## palladium dioxide (Pnnm, #58), temperature: 600, doping: 21
a constant relaxation time in r2SCAN with spin-orbit coupling results
thermopower at 600 K for electron doping of 10²¹ cm⁻³ within the constant scattering time approximation: -209 μV K⁻¹
CRTA Seebeck coefficient α at a p-type doping level of 10²¹ cm⁻³ and 600 K: 258 μV K⁻¹

## PbHfBr6 (R-3)
r2SCAN+rVV10 results
average volume per atom: 31.9 A^3/atom

## barium oxide (R3m, #160)
r²SCAN results
remark: without LO-TO splitting
maximum zone-center phonon frequency (no LO-TO splitting): 487 cm⁻¹
lab value: BaO (Fm-3m): highest zone-centre phonon = 146 cm⁻¹ (infrared TO mode)

## cesium lutetium indium fluoride CsLuInF7 (P4mm, #99)
HSE results
computed E_g: 6.63 eV

## Zn2PCl (P3m1)
r2SCAN+rVV10 results
net magnetization: 0.00 Bohr magnetons per atom

## rubidium silver telluride RbAgTe (P4/nmm, #129)
r2SCAN+rVV10 results
pressure coefficient of the mean refractive index: 10.82 10⁻³ per GPa
maximum stress-optic coefficient: 28.3 per TPa
maximum M_2 (longitudinal acoustic mode): 12.72 10⁻¹⁵ s³/kg
maximum n⁷p²/(ρv) for Brillouin scattering: 224.5 10⁻⁹ m² s/kg

## CoCu2S4Si (I-42m, #121)
r²SCAN results
E_form: -0.56 eV atom⁻¹

## Nb2Ni7Ga5 intermetallic (P-3m1, #164)
GGA-PBEsol results
fully quasi-harmonic average linear thermal expansivity at 300 K using the PBEsol functional: 14.5 ppm/°C
PBEsol thermal expansion mode cancellation ratio −α_neg/α_pos at 300 K: 0.0 %
0 K bulk modulus × (average linear CTE at 300 K)² from PBEsol: 31.4 J/(m³ K²)

## CN3P (R-3c, #167)
HSE results
remark: without LO-TO splitting
maximum zone-center phonon frequency (no LO-TO splitting): 1452 cm⁻¹

## Na2CaB2O5 (C2)
r²SCAN results
average volume per atom: 12.6 A^3/atom

## Ba3Ir(CN)3 (P63/m)
Boltzmann equation in r2SCAN results
average lattice thermal conductivity at 300 K from the Boltzmann transport equation with r2SCAN: 1.93 W/(m·K)

## LiZn2Ga (Fm-3m)
GGA-PBE results
average volume per atom: 15.3 A^3/atom

## hafnium titanium carbide HfTiC2 (R-3m, #166)
GGA-PBE results
computed E_g: 0.00 eV

## AsIrSe (P213, #198)
r2SCAN+rVV10 results
average volume per atom: 17.6 A^3/atom

## AuC4N3 (P21/m, #11)
r2SCAN+D4 results
E_form: 0.58 eV atom⁻¹

## Y3Sc3RuTe2 (P-62m)
GGA-PBE results
spin polarization P of the electric current (P < 0 for minority spin): 0.0 %
plasma frequency anisotropy ω_p,max/ω_p,min: 1.08